Computed values

A neutral In vacancy (V_{In}) (site 3 of 3) in ordered In₁.₅Al₀.₅O₃ [R3] (supercell of 40 atoms) was studied in GGA-PBE, where its net spin moment of the cell equals 3 μB and its largest spin moment on one atom equals 0.382 μB.
The (110) surface of Ta2ReRu [Fm-3m] (9.0 Å film) was studied in GGA-PBE, where its surface energy equals 2.56 J/m2.
A substitutional Cd impurity at the In site (Cd_{In}) (site 2 of 3) in In₃ScO₆ [R3] (substitution level 1/12) was studied in GGA-PBEsol, where its theoretical widest gap near the Fermi level equals 1.866 eV and its theoretical gap between filled and empty levels equals 0.000 eV.
The (101) surface of Ir₂BaP₂ [I4/mmm] (11.3 Å thick film) was studied in GGA-PBEsol, where its work function equals 4.08 eV.
Within GGA-PBE, naquite (iron monosilicide) is found to have a theoretical band gap of 0.17 eV. When it is measured, the band gap is 0.07 eV (cubic B20, single crystal, 10 K, infrared reflectivity with Kramers-Kronig analysis).
Within WC, the (001) surface of Ga2Al2GeO8 [C2/m] (15.2 Å film) is found to have an ionization energy of 6.76 eV.
The (010) surface of Mo₂W [Cmmm] (6.6 Å thick film) was studied in GGA-PBEsol, where its work function equals 5.12 eV.
A substitutional N impurity at the O site (N_{O}) in zinc oxide (x_N = 25%) was studied in GGA-PBEsol, where its lattice constant a equals 3.191 Å, its lattice constant c equals 5.301 Å, its mean distance from the doped site to its 4 nearest neighbours equals 1.952 Å and its change in volume per atom equals -0.871 %.